Crystal & Space group & Theory & Volume [Å³ per atom] & experiment \\
\hline
TiSrF$_5$ & C2/c & r2SCAN+U & 13 & - \\
Ni$_3$Ti$_4$Sc$_2$N$_3$ & C2/c & r²SCAN & 12 & - \\
PtCo$_4$Ti & F$\bar{4}$3m & r²SCAN & 12 & - \\
SrVO$_5$SeF & Pbca & r²SCAN & 14 & volume = 14.10 Å³/atom (293 K, diffraction) \\